PET-OMat-S (machine-learned potential) gives PtNiGeSi (Pmn2_1) (remark: without LO-TO splitting) a highest phonon wavenumber at q = 0 (without LO–TO splitting) of 349 cm⁻¹.
GGA-PBEsol predicts that ordered Na2S0.5Se0.5 (P4/mmm) (+2% biaxial strain in the (001) plane) (remark: without LO-TO splitting) has a highest phonon wavenumber at q = 0 (without LO–TO splitting) of 236 cm⁻¹.
LDA predicts that ZB GaAs (+1.2% biaxial strain in the (110) plane) has a ΔE vs. the undeformed cell of 3.154 meV per atom and a direction-averaged in-plane stress σip (positive for tension) of 1.872 GPa.
GGA-PBE predicts that scandium aluminum nitride (Sc5AlN6) (P31m) (remark: doubtful) has an average high-frequency dielectric constant of 7.282 and a mean long-wavelength refractive index of 2.698.
GGA-PBE predicts that ordered Si0.5Ge0.5 (Pm) (+1.6% uniaxial strain along [010]) has a calculated minimum direct band gap of 0.163 eV.
GGA-PBEsol predicts that calcium lead titanium oxide (CaPbTi2O6) (P4/mmm) (at 8 GPa) has a ΔV/V of -3.804 %.
r²SCAN+rVV10 predicts that Ge2SbAuTe5 (P3m1) (remark: doubtful: it includes the strain energy of another functional's geometry) has an enthalpy of formation of -0.02 eV/atom.
LDA gives yttrium scandium aluminum nitride (YScAlN3) (P3m1) (remark: doubtful: the gap is so narrow that the bands may be inverted) a harmonic mean of the directional hole effective masses of 0.424 m₀.
GGA-PBE gives iron nickel boride (FeNiB2) (Pmn2_1) (+1.2% biaxial strain in the (001) plane) a ΔE vs. the undeformed cell of 3.248 meV per atom and a direction-averaged in-plane stress σip (positive for tension) of 5.419 GPa.
GGA-PBEsol predicts that SnC2O6 (C2) has a harmonic mean of the directional hole effective masses of 2.052 m₀.
GGA-PBE predicts that ordered Mg0.4Cd0.6O (I-4m2) (at 12 GPa) has an average volume per atom of 13.5 Å^3/atom.
GGA-PBE predicts that PbSi2N4 (I-42d) has a calculated E_gap of 0.80 eV.
GGA-PBEsol predicts that the Hf-Ag compound Hf2Ag (I4/mmm) has an average volume per atom of 19.8 Å^3/atom.
HSE06@PBE gives ordered MoS1.5Se0.5 (P-6m2) a calculated minimum direct band gap of 1.530 eV.
LDA predicts that ordered ZnSe0.5Te0.5 (R3m) (+3% uniaxial strain along [0001]) has a ΔE vs. the undeformed cell of 6.442 meV per atom and a uniaxial stress (tension positive) of 2.820 GPa.
rev-vdW-DF2 predicts that W2O5 (Cmmm) (+1% biaxial strain in the (001) plane) has an average volume per atom of 13.3 Å^3/atom.
LAK predicts that Pb2Hg3S4Se (Imm2) has a calculated E_gap of 0.85 eV.
GGA-PBEsol gives Mg2SiO4 (Fd-3m) (-1% uniaxial strain along [001]) an average volume per atom of 9.4 Å^3/atom. In the lab, unstrained Mg2SiO4 (Fd-3m) shows a volume of 9.36 Å³/atom (diffraction).
GGA-PBEsol predicts that lead lanthanum aluminum oxide (PbLaAl2O6) (R32) has a density of states N(E) averaged over approximately EF ± 0.2 eV of 0.240 states/eV per atom.
GGA-PBE gives barium tin lead oxide (Ba2SnPbO6) (P4/mmm) (remark: doubtful: it includes the strain energy of another functional's geometry) an enthalpy of formation of -1.85 eV/atom.
MACE-MPA-0 (machine-learned potential) predicts that HfSn2PtSe8 (C2/m) has a lowest optical-branch frequency at the BZ center (negative for an imaginary mode) of -29.85 cm⁻¹.
PET-MAD-S 1.6 (machine-learned potential) predicts that TiO2-II (Pbcn) (+2% uniaxial strain along [010]) has an average volume per atom of 10.3 Å^3/atom. Experiment gives unstrained TiO2 (P42/mnm) a volume of 10.41 Å³/atom (diffraction).
LDA gives Zr2TiGeO8 (Cm) (-3.6% biaxial strain in the (010) plane) (remark: doubtful) a harmonic mean of the directional hole effective masses of 2.984 m₀.
HSEsol predicts that ScInN2 (C2/m) (+0.75% shear strain between [001] and [010]) has a calculated minimum direct band gap of 2.535 eV.
r²SCAN gives YAlO3 (Imma) a calculated minimum direct band gap of 4.955 eV.
vdW-DF-cx gives the Co-Ni-Cu-Sn compound CoNiCuSn (P2_1/m) (-0.75% uniaxial strain along [001]) a magnetization M of 0.30 μB/atom.
GGA-PBEsol gives Pd5CoSi2Ge (Amm2) a lattice parameter a of 3.580 Å, a unit cell dimension b of 11.11 Å, a cell length c of 6.201 Å, a density of 9.690 g/cm^3, an average nearest-neighbour interatomic distance of 2.381 Å and a min. Ge–1NN distance of 2.349 Å.
HSE06@PBE predicts that HgZnS2 (Cm) (+1.5% uniaxial strain along [010]) has a calculated E_gap of 1.49 eV.
r²SCAN predicts that the Tm-Cd compound TmCd (Pm-3m) (on the lattice of TmZn) has a magnetization M of 0.78 μB/atom.
MACE-MPA-0 (machine-learned potential) predicts that CrNbCN (R3m) has an enthalpy of formation of -0.48 eV/atom.
LDA predicts that a sheet of SnPbSSe has a lattice parameter a of 4.136 Å, a unit cell dimension b of 4.257 Å, an average nearest-neighbour interatomic distance of 2.663 Å, an out-of-plane distance between the outermost atoms of 2.804 Å, a min. S–1NN distance of 2.639 Å and a maximum distance from S to its first-shell neighbors of 2.731 Å.
GGA-PBEsol gives KLaTi2O6 (Amm2) an average volume per atom of 11.8 Å^3/atom.